Computed values

ZrS2, sheet, +4.8% uniaxial strain in its plane, at right angles to a shortest lattice vector
functional: GFN1-xTB (tight binding)
lowest optical phonon frequency at Γ (imaginary shown as negative): 126.3 cm⁻¹

YInO3 in R3c
functional: MACE-MPA-0 (machine-learned potential)
lowest optical phonon frequency at Γ (imaginary shown as negative): 131.3 cm⁻¹

InS in P63/mmc, on the lattice of InSe
functional: PET-OMat-S+D3(BJ) (machine-learned potential)
lowest optical phonon frequency at Γ (imaginary shown as negative): 15.33 cm⁻¹

1:2 ordered perovskite Ba$_{3}$MgNb$_{2}$O$_{9}$
functional: DFT-r2SCAN
lowest optical phonon frequency at Γ (imaginary shown as negative): 99.16 cm⁻¹

Pb$_{3}$GeTeSe$_{3}$ in Cm, no. 8
functional: MACE-MPA-0 (machine-learned potential)
lowest optical phonon frequency at Γ (imaginary shown as negative): 16.18 cm⁻¹

ordered AlP$_{0.75}$Sb$_{0.25}$ in Cm, no. 8
functional: DFT-r2SCAN
lowest optical phonon frequency at Γ (imaginary shown as negative): 76.70 cm⁻¹

MgCd$_{2}$ZnS$_{4}$ in P3m1, no. 156, using the MgCd$_{2}$ZnSe$_{4}$ cell parameters
functional: DFT-PBEsol
lowest optical phonon frequency at Γ (imaginary shown as negative): 42.48 cm⁻¹

ordered Hg$_{0.5}$Cd$_{0.5}$Se in P3m1, no. 156, under an applied pressure of 3 GPa
functional: rev-vdW-DF2
lowest optical phonon frequency at Γ (imaginary shown as negative): 13.95 cm⁻¹

Mg$_{2}$Bi in I4/mmm, no. 139
functional: SevenNet-l3i5 (machine-learned potential)
lowest optical phonon frequency at Γ (imaginary shown as negative): 52.24 cm⁻¹

YAlO3 in R-3c, +0.5% uniaxial strain along [0001]
functional: DFT-PBEsol
lowest optical phonon frequency at Γ (imaginary shown as negative): -28.49 cm⁻¹
average high-frequency dielectric constant: 4.278
experimental value: unstrained YAlO3 (orthorhombic distorted perovskite (Pbnm), Pnma): electronic permittivity = 3.625 (single crystal, along b, 300 K, spectroscopic ellipsometry)

Li$_{6}$PBi in P$\bar{6}$m2, no. 187, ε$_{biax}$ = +0.75% in the (0001) plane
functional: DFT-PBEsol
lowest optical phonon frequency at Γ (imaginary shown as negative): 78.07 cm⁻¹

SnPt$_{2}$S$_{6}$ in P$\bar{3}$m1, no. 164
functional: PET-OMat-S+D3(BJ) (machine-learned potential)
lowest optical phonon frequency at Γ (imaginary shown as negative): 34.21 cm⁻¹

HgCd$_{3}$S$_{3}$Se in P3m1, no. 156
functional: Stillinger-Weber (force field)
lowest optical phonon frequency at Γ (imaginary shown as negative): 48.22 cm⁻¹

Ca$_{2}$ScPO$_{6}$ in I4/m, no. 87
functional: CHGNet 0.3.0+D3(BJ) (machine-learned potential)
lowest optical phonon frequency at Γ (imaginary shown as negative): -50.80 cm⁻¹

SnSi3 in P-4m2, on the lattice of GeSi3
functional: DFT-PBEsol
lowest optical phonon frequency at Γ (imaginary shown as negative): 35.51 cm⁻¹

VSnS$_{4}$ in Cmmm, no. 65
functional: PET-OMat-S (machine-learned potential)
lowest optical phonon frequency at Γ (imaginary shown as negative): -40.02 cm⁻¹

In4S5Se in C2, +0.5% uniaxial strain along [100]
functional: DFT (LDA)
lowest optical phonon frequency at Γ (imaginary shown as negative): 59.14 cm⁻¹

Mg$_{3}$P$_{2}$ in Pn$\bar{3}$m, no. 224
functional: DFT-PBE
lowest optical phonon frequency at Γ (imaginary shown as negative): -26.68 cm⁻¹

FeB-type TiSi in Pnma, no. 62, +3% uniaxial deformation along [010], cell otherwise fixed
functional: DFT-r2SCAN
lowest optical phonon frequency at Γ (imaginary shown as negative): 172.5 cm⁻¹

Si3C5 in P-43m, -2.25% biaxial strain in the (001) plane, other dimensions held
functional: GFN1-xTB (tight binding)
lowest optical phonon frequency at Γ (imaginary shown as negative): 353.0 cm⁻¹

ScIn$_{2}$GaO$_{6}$ in R3, no. 146, ε$_{biax}$ = -3.6% in the (0001) plane
functional: SevenNet-l3i5 (machine-learned potential)
lowest optical phonon frequency at Γ (imaginary shown as negative): 133.3 cm⁻¹

ordered RuGe$_{0.25}$Si$_{0.75}$ in R3, no. 146, ε$_{biax}$ = +1.2% in the (11$\bar{2}$0) plane
functional: PET-MAD-S 1.6+D3(BJ) (machine-learned potential)
lowest optical phonon frequency at Γ (imaginary shown as negative): 125.2 cm⁻¹

In$_{4}$Ga$_{2}$P$_{3}$As$_{3}$ in Cm, no. 8
functional: PET-OMAD-S (machine-learned potential)
lowest optical phonon frequency at Γ (imaginary shown as negative): 47.35 cm⁻¹

Mg$_{3}$PdCu$_{8}$ in P$\bar{4}$m2, no. 115
functional: MACE-MPA-0 (machine-learned potential)
lowest optical phonon frequency at Γ (imaginary shown as negative): 63.01 cm⁻¹

CdZnSe2 in R3m, +2% biaxial strain in the (0001) plane
functional: PET-OMAD-S+D3(BJ) (machine-learned potential)
lowest optical phonon frequency at Γ (imaginary shown as negative): 40.62 cm⁻¹

BiSbSeTe$_{2}$ in R3m, no. 160, ε$_{biax}$ = +1.5% in the (0001) plane
functional: PBE+D3(BJ)
lowest optical phonon frequency at Γ (imaginary shown as negative): 44.85 cm⁻¹

YAl$_{4}$GaN$_{6}$ in P3m1, no. 156
functional: PET-OMAD-S (machine-learned potential)
lowest optical phonon frequency at Γ (imaginary shown as negative): 42.79 cm⁻¹

TiVGa5 in Pmc21
functional: PET-OMAD-S (machine-learned potential)
lowest optical phonon frequency at Γ (imaginary shown as negative): 73.69 cm⁻¹

Y$_{2}$O$_{3}$ in P6/mmm, no. 191, initially P$\bar{6}$2m
functional: DFT-PBEsol
lowest optical phonon frequency at Γ (imaginary shown as negative): 134.7 cm⁻¹
average high-frequency dielectric constant: 3.533
long-wavelength refractive index n$_{∞}$ averaged over polarisation directions: 1.879
birefringence n$_{∥}$ − n$_{⊥}$ relative to the optic axis: 0.271
experimental value: Y2O3 (Ia-3): electronic permittivity = 3.7 (square of refractive index), refractive index = 1.89 (polycrystal, at 1060 nm)

CuInS$_{2}$ in Pmn2$_{1}$, no. 31
functional: DFT-PBE
lowest optical phonon frequency at Γ (imaginary shown as negative): 53.76 cm⁻¹

La2ScAlO6 in P4/mmm
functional: MACE-MPA-0 (machine-learned potential)
lowest optical phonon frequency at Γ (imaginary shown as negative): -94.82 cm⁻¹

CoCuBC in Amm2, no. 38
functional: PET-OMat-S (machine-learned potential)
lowest optical phonon frequency at Γ (imaginary shown as negative): 164.3 cm⁻¹